When YCuMnGe2 in I-4m2, no. 119 (+0.75% uniaxial strain along [110]) is calculated with PBEsol, the volume is 17 Å³/atom.
When Cr2TiNbHf2N6 in C2, no. 5 is calculated with r²SCAN, the volume is 10 Å³/atom.
We ran HSE06+D3 on Na2ZrCl6 (sodium hexachlorozirconate(IV)) in R-3, no. 148 and found that its volume is 27 Å³/atom.
When Ba2MgIn3 in Cm, no. 8 is calculated with MACE-MPA-0 (machine-learned potential), the volume is 33 Å³/atom.
We ran PBEsol on HfZr3Ta2Nb2Ge4 in C2, no. 5 and found that its volume is 18 Å³/atom.
When Na2CuSbS4 in I-42m is calculated with HSE06, the volume is 25 Å³/atom.
We ran PET-OMAD-S (machine-learned potential) on BaPt2Zn2 in I4/mmm and found that its volume is 20 Å³/atom.
We ran r²SCAN on BeZn4SSe4 in R3m, no. 160 and found that its volume is 21 Å³/atom.
We ran r²SCAN on Ca2Br7Cl in P1, no. 1 and found that its volume is 31 Å³/atom.
We ran MS2 on Ba3Ca in Fm-3m and found that its volume is 58 Å³/atom.
We ran r²SCAN on BaMgPF in P4/nmm, no. 129 and found that its volume is 22 Å³/atom.
We ran PBEsol on InGaAsBi in P-4m2, no. 115 and found that its volume is 30 Å³/atom.
We ran r²SCAN on AgCu2AuSn2 in I4mm and found that its volume is 18 Å³/atom.
We ran TM on TeSe3 in R-3c, no. 167 and found that its volume is 24 Å³/atom.
We ran r²SCAN on LuAlTa2O8 in P2/m, no. 10 and found that its volume is 11 Å³/atom.
When Cd5SSe3Te in R3m, no. 160 (+2.4% uniaxial strain along [11-20]) is calculated with LDA, the volume is 27 Å³/atom.
We ran HSE06 on HfTi2C3 in P3m1 and found that its volume is 13 Å³/atom.
We ran r²SCAN on Sc2PBi in P63/mmc, no. 194 (at 1 GPa) and found that its volume is 22 Å³/atom.
When Cs2AgBiBr6 (caesium silver bismuth bromide) in Fm-3m, no. 225 is calculated with PBEsol, the volume is 35 Å³/atom.
When MgHgSiGeAs4 in I-4, no. 82 is calculated with optPBE-vdW, the volume is 26 Å³/atom.
We ran SG4 on CuTi2SbP2 in Pmm2, no. 25 and found that its volume is 16 Å³/atom.
We ran optB86b-vdW on As2Se3 (diarsenic triselenide) in P-3m1, no. 164 (+1.6% biaxial strain in the (0001) plane) and found that its volume is 24 Å³/atom. Experimentally, unstrained As2Se3 (P21/c) has a volume of 25.62 Å³/atom (diffraction).
When In5Ga2Sb7 in R3m is calculated with r²SCAN, the volume is 33 Å³/atom.
When LaYSeTe in R3m, no. 160 is calculated with LDA, the volume is 27 Å³/atom.